Task: estimate the LDA result for AgNb3 [Fm-3m, No. 225].
Answer: volume 17 Å³/atom

Task: estimate the PBEsol result for GaGeY [P3m1, No. 156].
Answer: volume 20 Å³/atom

Task: estimate the r²SCAN result for Sr2Ba3CdPb2Te8 [C2/m].
Answer: volume 38 Å³/atom

Q: What does r²SCAN give for AsBeMgP3Si2 [P1, No. 1]?
A: The volume is 19 Å³/atom.

Q: What does r²SCAN give for ordered Sc0.6Ga0.2Al0.2N [Imm2, No. 44]?
A: The volume is 10 Å³/atom.

Q: What does PBEsol give for HfTiPd4O12 [C2/m]?
A: The volume is 11 Å³/atom.

Q: What does PBEsol give for AlNTi3 [Cmcm, No. 63]?
A: The volume is 14 Å³/atom.

Task: estimate the r²SCAN result for NPdTi2 [R-3m, No. 166].
Answer: volume 13 Å³/atom

Q: What does r²SCAN give for Mg5RhIn2 [Amm2]?
A: The volume is 19 Å³/atom.

Task: estimate the rev-vdW-DF2 result for PtSe6Sn2 [P-31m, No. 162].
Answer: volume 25 Å³/atom

Task: estimate the r²SCAN result for FO3SeY [P21/m, No. 11].
Answer: volume 17 Å³/atom

Task: estimate the PBEsol result for anti-rutile NTi2.
Answer: volume 12 Å³/atom
When NTi2 (P42/mnm) is measured, the volume is 12.37 Å³/atom (diffraction).

Q: What does WC give for ordered K2.5Li0.5Sb [R-3m, No. 166]?
A: The volume is 37 Å³/atom.

Task: estimate the HSE06 result for ordered CsCu3STe0.5Se0.5 [Cm, No. 8] (remark: doubtful: it relaxed to a cell whose proportions differ from the given one's by over 8%).
Answer: volume 31 Å³/atom

Task: estimate the r²SCAN result for L12 TiAl3 [Pm-3m].
Answer: volume 15 Å³/atom

Q: What does PBEsol give for Ag2ZnSiS4 [Pmn21]?
A: The volume is 20 Å³/atom.